Simulation summary

Compound	Space group	Case	Functional	Remark	Result	measured
Y2Pd2Pt4Si	C2/m	-	GGA-PBEsol	doubtful: the cell and its end members may not have kept one structure	mixing energy relative to Y2Pt6Si and Y2Pd6Si in the R-3m structure -12.80 meV per atom	-
Hf2Sn2S7Se	Pm	Bi substituting for Sn (next to 4 S and 2 Se), 1 in 4	PET-OMat-S (machine-learned potential)	doubtful: it includes the strain energy of another functional's geometry	substitution energy E_sub 0.86 eV	-
La3Ru2Sn7	P2/m	Pb substituting for Sn (site 3 of 4), 1 in 14	PET-MAD-S 1.6 (machine-learned potential)	-	substitution energy E_sub 0.50 eV	-
InGa5Se2S4	Cm	sheet, 2 layers	DFT-LDA	doubtful	E_vac − E_CBM 4.72 eV	-
In4GaAlN6	R3	point defect Ge_{In} (site 2 of 2), 1 in 8	MS-B86bl	-	calculated width of the largest electronic gap close to EF 0.297 eV; calculated E_gap (HOMO-LUMO) 0.000 eV	-
HfZr3NbN5	I4mm	neutral point defect Hf_{Zr} (site 2 of 3), 50-atom cell	r2SCAN meta-GGA	-	mean outward NN displacement Δr around the defect -0.037 Å; maximum host-atom displacement 0.049 Å	-
Ru2PtAl3	P4/mmm	-	r2SCAN meta-GGA	-	V/N 13.5 Å³ per atom	-
TaPt8	I4/mmm	(0 0 1) surface, 5.9 Å film	HISS	-	calculated band gap 0.00 eV	-
SrNbO3	R-3c	neutral point defect V_{O}, 40-atom cell	GGA-PBEsol	-	electronic density of states near the Fermi level (within about 0.4 eV) 0.304 states/eV per atom	-
CsRb3K2As2	P3m1	point defect Ba_{Cs}, 1 in 4	MS1	-	calculated width of the largest electronic gap close to EF 0.335 eV; calculated E_gap (HOMO-LUMO) 0.000 eV	-
Pd9CuBi2	P4/mmm	neutral Bi vacancy, 24-atom cell	N12	-	electronic density of states near the Fermi level (within about 0.4 eV) 0.867 states/eV per atom	-
SnGe2Si2	Imm2	neutral point defect Ge_{i}, 30-atom cell	GGA-PBEsol	-	electronic density of states near the Fermi level (within about 0.4 eV) 0.242 states/eV per atom	-
Sr2Pt3AuGe4	P-4m2	neutral point defect V_{Ge} (site 2 of 3), 30-atom cell, from the pure elements	GGA-PBEsol	-	E_f 1.56 eV	-
FeCo2Ni4	R3m	-	GGA-PBEsol	-	electronic density of states near the Fermi level (within about 0.2 eV) 1.068 states/eV per atom; degree of spin polarisation around EF -65.64 %; maximum site-projected spin moment 2.443 μ_B	-
B-vanadia	-	point defect Ru_{V}, 1 in 8	GW (G0W0@r2SCAN)	-	calculated width of the largest electronic gap close to EF 1.407 eV; calculated E_gap (HOMO-LUMO) 1.407 eV	undoped V2O5 (layered bulk V2O5, Pmmn): optical gap 2.35 eV (optical measurement from earlier literature)
WPt5	Cmmm	(010) surface, 17.6 Å film	r2SCAN+SOC	doubtful: it includes the strain energy of another functional's geometry	surface energy per unit area 1.79 J m-2	-
BiInO3 (bismuth indate)	R3c	point defect Ga_{In}, 1 in 8	r2SCAN+SOC	doubtful: it includes the strain energy of another functional's geometry	substitution energy E_sub -0.33 eV	-
MnGe (manganese monogermanide)	P6/mmm	(10-10) surface, 7.2 Å film	HISS	-	calculated band gap 0.00 eV	bulk MnGe (P213): band gap 0 eV (a metal, no gap)
eta-AuSn4	Ccce	-	CHGNet 0.3.0 (machine-learned potential)	doubtful: it relaxed to a cell whose proportions differ from the given one's by over 8%	V/N 27.2 Å³ per atom	AuSn4 (Aea2): volume 24.84 Å³/atom (diffraction)
Be3Cd2Zn2Se7	Cm	Te substituting for Se (site 2 of 7), 1 in 21	GGA-PBEsol	-	substitution energy E_sub 0.55 eV	-
In4Al4As5Sb3	Cm	-	r2SCAN meta-GGA	-	formation energy per atom -0.37 eV atom⁻¹	-
Au4Zn	R-3m	(10-11) surface, 10.0 Å film	HSE12s	-	calculated band gap 0.00 eV	-
MgHgSe2	I-42d	(110) surface, 10.6 Å film	DFT-LDA	-	calculated band gap 1.28 eV	-
CaCu2Zn9	P6/mmm	Al substituting for Zn (8-fold site), 1 in 27	HSE06 hybrid DFT	doubtful: it includes the strain energy of another functional's geometry	substitution energy E_sub -0.21 eV	-
CrRu2	Pnma	(010) surface, 4.0 Å film	PBEsol+SOC	-	vacuum work function 4.82 eV	-
LaTa2Fe3	P4/mmm	-	GGA-PBEsol	-	V/N 15.6 Å³ per atom	-
Pd8AuSn2	Immm	neutral Pd vacancy (next to 2 Au, 8 Pd and 2 Sn), 33-atom cell	GGA-PBEsol	-	electronic density of states near the Fermi level (within about 0.4 eV) 0.471 states/eV per atom	-
LaBi3	I4/mmm	(1 0 0) surface, 4.7 Å film	LDA (VWN)	-	calculated band gap 0.00 eV	-
Au4Ag2Cd3	C2/m	-	r2SCAN meta-GGA	-	V/N 18.3 Å³ per atom	-
Mg4AlSn	P4/mmm	point defect Zn_{Al}, 1 in 4	r2SCAN meta-GGA	-	unit-cell parameter a 4.681 Å; unit-cell parameter c 6.754 Å; mean dopant–neighbour distance over the 8 closest atoms 2.821 Å; per-atom volume change ΔV/V0 -1.039 %	-
Mg3Ni2In2	R-3m	neutral In vacancy, 28-atom cell, from the pure elements	HSE06 hybrid DFT	doubtful: it includes the strain energy of another functional's geometry	E_f 1.83 eV	-
Nb3Ru4Cu	I4/mmm	neutral point defect Cu_{Nb} (14-fold site), 32-atom cell, from the pure elements	r2SCAN+D3(BJ)	-	E_f 1.26 eV	-